First-principles data

ordered ZnS₀.₆Se₀.₄ (R3m) was studied in LDA, where its energy of formation equals -0.8 eV per atom.
Within PBEsol, Ge₂SiZr (P3m1) (remark: doubtful: it includes the strain energy of another functional's geometry) is found to have an energy of formation of 0.2 eV per atom.
β-Br₄Ge (external pressure of 1 GPa) was studied in MACE-MPA-0+D3(BJ) (machine-learned potential), where its volume equals 32 Å³ per atom. As measured, Br4Ge (P21/c) at ambient pressure has a volume of 34.68 Å³/atom (93 K, diffraction).
Within MACE-MPA-0+D3(BJ) (machine-learned potential), HAlO2 (Pmn21) is found to have an energy of formation of -2.5 eV per atom. When HAlO2 (boehmite, Cmcm) is measured, the formation enthalpy is -1000 kJ/mol (298 K).
zincblende GaP (F-43m) was studied in PBE+D3, where its volume equals 21 Å³ per atom. Experiment gives it a volume of 20.24 Å³/atom (diffraction).
Within PBEsol, GeO₃Zr₂ (P-6m2) (lattice parameters set to Ti₂GeO₃ values) is found to have a density of states within about 0.2 eV of the Fermi level of 0.340 states/eV per atom.
Within LDA, LaTaO4 (Cmc21) (remark: doubtful: it includes the strain energy of another functional's geometry) is found to have an energy of formation of -3.6 eV per atom.
Within SevenNet-l3i5 (machine-learned potential), PtSrZn (Ima2) is found to have an energy of formation of -0.6 eV per atom.
Hf₂Lu₂O₇ pyrochlore was studied in r²SCAN, where its lattice constant a equals 10.36 Å, its density equals 9.774 g/cm³ and its mean distance to the nearest neighbour equals 2.111 Å. Experimentally, Hf2Lu2O7 (defect-fluorite, Fm-3m) has a density of 9.95 g/cm³.
Within SevenNet-0 (machine-learned potential), Ge₂MgY₂ (P4/mbm) (+3% (100) biaxial strain) is found to have a volume of 23 Å³ per atom.
Within r2SCAN+rVV10, rocksalt PbS is found to have a lattice constant a of 5.946 Å, a density of 7.558 g/cm³, a mean distance to the nearest neighbour of 2.973 Å and a shortest distance from Pb to another atom of 2.973 Å. As measured, it has a = 5.936 Å (cubic, 299 K) and a density of 7.6 g/cm³ (cubic, 298 K).
Ni3Au3Sn2 (R-3m) (+1% biaxial strain in the (10-10) plane) was studied in r2SCAN+rVV10, where its density of states within about 0.2 eV of the Fermi level equals 0.444 states/eV per atom.
wurtzite ZnSe (P63mc) (-0.5% uniaxial strain along [0001]) was studied in HSE06@PBE, where its calculated smallest direct gap equals 2.461 eV. When unstrained ZnSe (wurtzite, P63mc) is measured, the band gap is 2.83 eV.
Within HSE06, SiGe (Pmna) (-3% biaxial strain in the (001) plane) is found to have a calculated smallest direct gap of 1.278 eV.
CrZn₁₃ (C2/m) was studied in LDA, where its density of states within about 0.4 eV of the Fermi level equals 0.327 states/eV per atom.
Within GFN1-xTB (tight binding), ZB AsIn ([001]–[110] shear strain: +6.75%) (remark: without LO-TO splitting) is found to have a top optical phonon of 230 cm⁻¹. Experiment gives unstrained AsIn (F-43m) a highest zone-centre phonon of 214.8 cm⁻¹.